First-principles data

We ran DD-RSH-CAM+SOC on RbZn2BO3Cl2 (space group R32) (at 3 GPa) and found that its computed minimum direct band gap is 8.522 eV.

When TiRuFeGe (space group F4̄3m) (+3% [001] uniaxial strain) is calculated with HISS, the computed minimum direct band gap is 1.929 eV, the energy difference ΔE with respect to the unstrained lattice is 12.24 meV per atom and the σ (uniaxial, tension positive) is 10.10 GPa.

When Sc₂SbAsO₆ (space group R3m) ((101̄0)-plane biaxial strain: -1.6%) is calculated with DSH, the computed minimum direct band gap is 6.257 eV.

When Rb2ZnF4 (space group I4/mmm) (on the lattice of Rb2CdF4) is calculated with r2SCAN+D3(BJ), the computed minimum direct band gap is 5.910 eV.

When Mg₂ZnO₃ (space group P3m1) (12 GPa) is calculated with vdW-DF2, the computed minimum direct band gap is 2.596 eV.

We ran optPBE-vdW on InSbS₄ (space group P2/m) (-1% [010] uniaxial strain) and found that its computed minimum direct band gap is 0.536 eV.

When silicon carbide (space group Imm2) (4 GPa) is calculated with MGGAC, the computed minimum direct band gap is 2.237 eV. In experiments on SiC (3C, F-43m) at ambient pressure, the smallest direct gap is 5.8 eV (X5v-X1c critical point transition, assigned with band calculation, reflectivity).

When SnCdSe₂ (space group P6₃mc) is calculated with rVV10, the computed minimum direct band gap is 0.928 eV.

We ran GGA-PBEsol on ordered Mg₀.₅Hg₀.₅Se (space group Pmn2₁) and found that its computed minimum direct band gap is 0.445 eV.

We ran HSE on CsAuPbTe₂ (space group Cmme) and found that its computed minimum direct band gap is 1.211 eV.

We ran M05-2X on GaAl₃P₃Sb (space group Amm2) and found that its computed minimum direct band gap is 3.149 eV.

We ran GAM on Sr₂LaTaO₆ (space group R3̄) and found that its computed minimum direct band gap is 3.825 eV.

When Zn₄S₂SeTe (space group Pm) (+1.6% [100] uniaxial strain) is calculated with DFT-LDA, the computed minimum direct band gap is 0.783 eV.

When Be₃Zn₂S₃Se₂ (space group R3m) is calculated with r²SCAN, the computed minimum direct band gap is 3.104 eV.

When potassium hexafluorotantalate (space group R3̄m) (with the lattice vectors of TlTaF₆) is calculated with HSE, the computed minimum direct band gap is 8.507 eV.

We ran HSE on RbAlIn₂Cl₆ (space group R3) and found that its computed minimum direct band gap is 4.387 eV, its hole effective mass (harmonic mean over directions) is 2.105 m_e, its stiffness matrix element C11 is 17.73 GPa, its stiffness matrix element C12 is 23.04 GPa, its stiffness matrix element C13 is 11.77 GPa and its stiffness matrix element C33 is 5.70 GPa.

When Cd₂Zn₄SeS₅ (space group P1) (+1% [001] uniaxial strain) is calculated with DD-RSH-CAM, the computed minimum direct band gap is 3.212 eV.

When Rb₂BaCd₂O₄ (space group C2/m) is calculated with HSE, the computed minimum direct band gap is 2.734 eV.

When Ba₂AlVO₆ (space group Fm3̄m) is calculated with PBE0-1/3, the computed minimum direct band gap is 4.176 eV.

We ran HSE06+D3(BJ) on Bi₂S₂Se (space group R3̄m) (+1.6% strain along the [11̄00] axis, no transverse cell relaxation) and found that its computed minimum direct band gap is 1.213 eV, its energy difference ΔE with respect to the unstrained lattice is 2.015 meV per atom and its σ (uniaxial, tension positive) is 1.554 GPa.

We ran HISS on rhombohedral barium titanate (space group R3m) (biaxially strained by +1.6% in the (112̄0) plane, cell otherwise fixed) and found that its computed minimum direct band gap is 5.304 eV. In experiments on unstrained BaTiO3 (P4mm), the smallest direct gap is 3.05 eV (298 K, optical absorption).

When Ga₃AlAs₃Sb (space group R3m) is calculated with HSE, the computed minimum direct band gap is 0.644 eV.

We ran HSE on bismuth oxyselenide (space group I4/mmm) (shear strain of +2.4% between the [100] and [001] directions) and found that its computed minimum direct band gap is 2.128 eV.

We ran SCAN0 on AlBiSe₃ (space group C2/m) and found that its computed minimum direct band gap is 2.459 eV.

We ran r2SCAN+D3(BJ) on Ti₂SnSSe₅ (space group P3m1) (remark: doubtful: the gap is so narrow that the bands may be crossed or inverted) and found that its computed minimum direct band gap is 0.184 eV.

We ran r2SCANh on FrRbAg₂Te₂ (space group P3̄m1) (with the lattice vectors of FrKAg₂Te₂) and found that its computed minimum direct band gap is 1.469 eV.

When copper aluminum ditelluride (space group Pm) (1.5 GPa) is calculated with HSE06+D3 (remark: doubtful), the computed minimum direct band gap is 1.350 eV. When CuAlTe2 (I-42d) at ambient pressure is measured, the band gap is 2.06 eV (approximate).

When AgGaTe₂O₈ (space group C2/m) is calculated with HSE (remark: doubtful: it relaxed to a cell whose proportions differ from the given one's by over 8%), the computed minimum direct band gap is 2.181 eV.

We ran DD-RSH-CAM on alpha-vanadium pentoxide (space group Pmmn) and found that its computed minimum direct band gap is 4.732 eV. In the lab, it shows a smallest direct gap of 2.3 eV (powder, diffuse reflectance).

We ran r2SCAN0+SOC on PbZn₄S₃Se₂ (space group C2/m) and found that its computed minimum direct band gap is 2.078 eV.

We ran HSE on Rb2Li2CaZnSe4 (space group C222) (+2.25% shear strain between [010] and [001]) and found that its computed minimum direct band gap is 3.311 eV.

When InAlPAs (space group Pmc2₁) (with the lattice vectors of InAlPSb) is calculated with HSE, the computed minimum direct band gap is 1.077 eV.